Compound & Symmetry & Method & Remark & Log moment slope with log volume & Hydrostatic bulk modulus [GPa] & observed \\
\hline
Y$_{4}$Sn$_{2}$Sb & I$\bar{4}$2d, No. 122 & r2SCAN meta-GGA & - & 0.47 & 65.1 & - \\
Ba$_{2}$CaMnN$_{4}$ & Pbca, No. 61 & r2SCAN meta-GGA & - & 0.38 & 69.1 & - \\
Sr$_{5}$In$_{2}$Sn & I4/mcm, No. 140 & r2SCAN meta-GGA & - & -0.28 & 25.1 & - \\
NbCr & Pm$\bar{3}$m, No. 221 & r2SCAN meta-GGA & - & 3.74 & 177 & - \\
Zr2CrB6 & P6/mmm & r2SCAN meta-GGA & - & 1.40 & 229 & - \\
Sc$_{8}$Co$_{2}$Sn & C2/m, No. 12 & r2SCAN meta-GGA & - & 2.49 & 68.4 & - \\
TiNb$_{5}$Sn$_{2}$ & P$\bar{4}$m2, No. 115 & r2SCAN meta-GGA & - & 7.09 & 158 & - \\
Nd4Mg3Co2 & P2/m & r2SCAN meta-GGA & 4f moments left out & 1.08 & 40.4 & - \\
CrRh$_{5}$ & Cmmm, No. 65 & r2SCAN meta-GGA & - & 2.85 & 241 & - \\
hcp Ho & P6$_{3}$/mmc, No. 194 & r2SCAN meta-GGA & 4f moments left out & 0.48 & 43.1 & bulk modulus 40.2 GPa (hexagonal) \\
Ti8NiAg3 & P4/mmm & r2SCAN meta-GGA & - & 8.18 & 126 & - \\
MnRuIrSi & F$\bar{4}$3m, No. 216 & r2SCAN meta-GGA & - & 0.43 & 260 & - \\
Zr2MoB6 & P6/mmm & r2SCAN meta-GGA & - & 1.85 & 258 & - \\
CaMnF$_{4}$ & C2/c, No. 15 & r2SCAN+U & - & 0.00 & 69.9 & - \\
Y$_{3}$Zn$_{3}$Ga & Imm2, No. 44 & r2SCAN meta-GGA & - & -0.44 & 66.5 & - \\
MnPd$_{2}$Ag & P4/mmm, No. 123 & r2SCAN meta-GGA & - & 0.17 & 139 & - \\
La2Co3 & P-3m1 & r2SCAN+rVV10 & - & 0.45 & 57.4 & - \\
Ni$_{6}$CuZn & P$\bar{6}$m2, No. 187 & r2SCAN meta-GGA & - & 0.98 & 197 & - \\
Sc$_{3}$ZrCu$_{4}$ & P4/mmm, No. 123 & r2SCAN meta-GGA & - & -0.08 & 101 & - \\
FeCo$_{2}$Zn & P4/mmm, No. 123 & r2SCAN meta-GGA & - & 0.60 & 174 & - \\
CrRu$_{5}$Ga$_{4}$ & P4/mmm, No. 123 & r2SCAN meta-GGA & - & 3.49 & 226 & - \\
Hf$_{2}$FeIr & P4/mmm, No. 123 & r2SCAN meta-GGA & - & 2.46 & 184 & - \\
Fe$_{2}$CoSn & F$\bar{4}$3m, No. 216 & r2SCAN meta-GGA & - & 0.78 & 158 & - \\
antiperovskite Mn$_{3}$InN & Pm$\bar{3}$m, No. 221 & r2SCAN meta-GGA & - & 0.70 & 102 & - \\
TiNi$_{14}$Si & P4/mmm, No. 123 & r2SCAN meta-GGA & - & 1.54 & 217 & - \\
GeV$_{2}$S$_{4}$ & C2/m, No. 12 & r2SCAN meta-GGA & - & 0.24 & 59.4 & - \\
Ti$_{8}$In & I4/mmm, No. 139 & r2SCAN meta-GGA & - & 13.5 & 103 & - \\
Fe$_{7}$C$_{3}$ & Pnma, No. 62 & r2SCAN meta-GGA & - & 0.78 & 246 & Fe7C3 (hexagonal, ferromagnetic, P63mc): bulk modulus 186 GPa (300 K, powder XRD in diamond-anvil cell) \\
Nb$_{6}$MnGa$_{2}$ & P$\bar{6}$2m, No. 189 & r2SCAN meta-GGA & - & 11.9 & 165 & - \\
Ba$_{5}$Mg$_{3}$ & P4/mmm, No. 123 & r2SCAN meta-GGA & - & 0.94 & 12.7 & - \\
Ca$_{2}$MgTaO$_{6}$ & P2$_{1}$/c, No. 14 & r2SCAN meta-GGA & - & 0.22 & 138 & - \\
Zr$_{3}$Mn$_{7}$Fe$_{2}$ & R$\bar{3}$m, No. 166 & r2SCAN meta-GGA & - & 1.46 & 89.5 & - \\